Compound  Space group  System  Method  Remark  Result  measured
trigonal C3 Hf1 Si3 Sn1  P3m1, no. 156  -  rev-vdW-DF2  -  V/N 13.8 Å3/atom  -
S5 Se1 Sn4 Te2  -  freestanding sheet, ε_biax = +1% in plane  vdW-DF-cx  -  electronic density of states near the Fermi level (within about 0.2 eV) 0.151 states/eV per atom  -
tetragonal K2 Se6 W1 Zr1  P4/mmm, no. 123  -  PET-MAD-S 1.6 (machine-learned potential)  -  elastic tensor component C44 20.79 GPa  -
trigonal Co1 Cu2 Pt3  P3m1, no. 156  -4.5% biaxial strain in (11-20), no Poisson relaxation  PBEsol  -  electronic density of states near the Fermi level (within about 0.2 eV) 0.703 states/eV per atom; spin polarisation in the vicinity of the Fermi level -35.27 %; maximum local spin moment 1.714 μ_B; average of the two in-plane principal stresses (tension taken as positive) -31.53 GPa  -
hexagonal ordered W0.25Mo0.75Se2  P-6m2, no. 187  +3% [0001]/[11-20] shear strain  r²SCAN+D3(BJ)  without LO-TO splitting  highest-frequency Γ mode without LO–TO splitting 357 1/cm  -
trigonal In2 N3 Y1  P-3m1, no. 164  -  PBE  -  frequency of the lowest Γ-point optical mode (negative values denote imaginary frequencies) 93.19 1/cm  -
LaCo3B4O12  R32  +1% biaxial strain in the (0001) plane  PBEsol  -  strain-induced change in total energy 2.253 meV/atom; average of the two in-plane principal stresses (tension taken as positive) 4.169 GPa  -
orthorhombic B2 Fe3 Pt1  Fmm2, no. 42  -  AM05  -  calculated VBM–CBM gap 0.00 eV  -
cubic La1 N4 Sc3  Pm-3m, no. 221  Imma ordered phase, 50% dissimilar pairs  PET-OMAD-S (machine-learned potential)  -  V/N 13.2 Å3/atom  -
cubic perovskite strontium zirconium oxide  -  -  MACE-MPA-0 (machine-learned potential)  -  V/N 14.8 Å3/atom  SrZrO3 (Pnma): volume 13.79 Å³/atom (diffraction)
rhombohedral ordered CdS0.2Se0.8  R3m, no. 160  keeping the Hg5SSe4 lattice  AM05  -  calculated lowest direct bandgap 0.496 eV  -
CrVO3  R32  +2% biaxial strain in the (0001) plane, other dimensions held  PBE  -  maximum local spin moment 2.685 μ_B; strain-induced change in total energy 8.717 meV/atom; average of the two in-plane principal stresses (tension taken as positive) 7.402 GPa  -
monoclinic gallia  -  -  SevenNet-0 (machine-learned potential)  -  V/N 11.0 Å3/atom  volume 10.44 Å³/atom (273 K, diffraction)
hexagonal Ge1 Pd6 Si2  P-6, no. 174  biaxially strained by -1.5% in the (0001) plane  PBEsol  -  strain-induced change in total energy 2.990 meV/atom; average of the two in-plane principal stresses (tension taken as positive) -2.481 GPa  -
triclinic Cu1 Mn1 O2  P-1, no. 2  at 4.5 gigapascals  r²SCAN  -  average electron effective mass 0.97 m_e  -
tetragonal scandium orthoniobate  P-4m2, no. 115  -  rev-vdW-DF2  -  calculated lowest direct bandgap 2.133 eV  ScNbO4 (monoclinic wolframite-type, P2/c): band gap 4.8 eV (powder, UV-vis diffuse reflectance)